DFT results

Within PBEsol, YSc5N6 (P2/m) is found to have a volume of 11.7 Å^3/atom.
MoScN3 (Ama2) (+1.5% equibiaxial strain in (100)) was studied in HSE06, where its volume equals 13.2 Å^3/atom.
Zn2AgTi (Fm-3m) was studied in PBEsol+SOC, where its volume equals 14.8 Å^3/atom.
Within BLYP, ZnZrMg (P4/nmm) is found to have a volume of 20.3 Å^3/atom.
Within MACE-MPA-0 (machine-learned potential), pyrite-type magnesium dioxide (-3% [001] uniaxial strain) is found to have a volume of 9.7 Å^3/atom.
Within PET-OMAD-S (machine-learned potential), Sr6SSe3Te2 (C2/m) is found to have a volume of 31.3 Å^3/atom.
Ga5As4Sb (Imm2) was studied in GFN1-xTB (tight binding), where its volume equals 25.0 Å^3/atom.
Within MACE-MPA-0 (machine-learned potential), SnGaZn2Au4La2 (C222) is found to have a volume of 22.2 Å^3/atom.
Within r²SCAN, Cd2RbCsAs2 (P4mm) is found to have a volume of 31.0 Å^3/atom.
Within Stillinger-Weber (force field), HgTe (F-43m) (-1% uniaxial strain along [111]) is found to have a volume of 33.6 Å^3/atom. As measured, unstrained HgTe (F-43m) has a volume of 34.01 Å³/atom (diffraction).
GaAlTe3 (Cc) (+2% equibiaxial strain in (100)) was studied in PBEsol, where its volume equals 32.0 Å^3/atom.
Within HSE06, Al2NP (R3m) (-4.5% equibiaxial strain in (0001)) is found to have a volume of 13.9 Å^3/atom.
Within PBEsol, zinc blende cadmium monosulfide (F-43m) is found to have a volume of 24.8 Å^3/atom. Experimentally, it has a volume of 24.81 Å³/atom (diffraction).
Within TPSS, GaAl4As2Bi3 (I-4m2) is found to have a volume of 28.9 Å^3/atom.
Within HSE06, Zn3CdSSe3 (Cm) is found to have a volume of 23.6 Å^3/atom.
CaGeO2S (P4mm) was studied in rMS-RPBEl, where its volume equals 15.4 Å^3/atom.
Within vdW-DF2, AlCo2Ge2 (P-3m1) is found to have a volume of 14.9 Å^3/atom.
ZrGe5Ta2C2 (I4/mmm) was studied in HSE06, where its volume equals 15.7 Å^3/atom.
Cd3BeS4 (I-42m) was studied in HSE06, where its volume equals 22.1 Å^3/atom.
Within PBEsol, SnSi7 (P3m1) is found to have a volume of 21.5 Å^3/atom.
Al3B2As5 (Imm2) was studied in PET-OMat-S+D3(BJ) (machine-learned potential), where its volume equals 18.8 Å^3/atom.
GaAgCsFrF6 (F-43m) was studied in r²SCAN+D3(BJ)-ATM, where its volume equals 17.1 Å^3/atom.
Within PET-MAD-S 1.6 (machine-learned potential), Ge5C (P2_1) (+4.5% [010] uniaxial strain) is found to have a volume of 17.5 Å^3/atom.
Within PET-MAD-S 1.6 (machine-learned potential), AlGaBP3 (P3m1) (at p = 16 GPa) is found to have a volume of 15.3 Å^3/atom.